First-principles data

SnPbCs₂IBr₅ in No. 47 / revPBE+D3(BJ) / volume per atom: 41.6 A^3/atom
GeSc₂Se₂Te₂ in No. 22 / PET-OMat-S (machine-learned potential) / volume per atom: 26.9 A^3/atom
B27 titanium monosilicide / LDA / lattice parameter along the a axis: 6.407 Å / b-axis length: 3.597 Å / c-axis lattice parameter: 4.931 Å; vs measured: a = 6.55, b = 3.64, c = 4.99 Å (published cell of synthetic TiSi, on the paper's own axes)
SbNbS₄ in No. 187, point defect Ge(Sb), 25% Ge / optB86b-vdW / DOS near EF (about ±0.4 eV): 0.586 states/eV per atom
InGa3As4 in P-4m2 / LDA / theoretical gap between the highest occupied and lowest unoccupied levels: 0.133 eV
W₃Ti₂ in No. 12 / EAM (force field) / min. optical phonon freq. at Γ (imag. as negative): 97.08 cm⁻¹
Zn₄MgO₅ in No. 8, neutral point defect V(O) (site 2 of 5), 30-atom cell, from the pure elements / PBE / energy of formation: 4.65 eV
In₂NAs in No. 160, (112̄0) slab, 5.8 Å film / LDA / ionization energy: 4.98 eV
zinc-blende HgSe in F-43m, (110) surface, 13.0 Å film / r2SCAN+rVV10 / electron affinity (EA): 5.01 eV
BiSnCuAu in No. 156 / PET-OMat-S (machine-learned potential) (remark: without LO-TO splitting) / highest phonon wavenumber at q = 0 (without LO–TO splitting): 187 cm⁻¹
ZrHfN₂ in No. 187 / LDA (remark: doubtful: it includes the strain energy of another functional's geometry) / formation energy per atom: -2.37 eV atom⁻¹
Cs₂IBr in No. 123 / HSE06 / theoretical largest Eg near the Fermi energy: 5.130 eV / theoretical gap between the highest occupied and lowest unoccupied levels: 5.130 eV